Calculated properties

L12 ZrRh3 (Pm-3m) by rVV10 -> bulk modulus 204 GPa
calcite-type ferrous carbonate by r2SCAN, under hydrostatic pressure -> bulk modulus 120 GPa; vs experiment: bulk modulus 117 GPa (calcite structure, powder, 300 K, high-pressure XRD)
β-iron monoboride (Pnma) by LDA -> bulk modulus 342 GPa; vs experiment: bulk modulus 248 GPa (powder, X-ray diffraction in a diamond anvil cell to 24 GPa)
half-Heusler titanium cobalt antimonide by OFR2 -> bulk modulus 156 GPa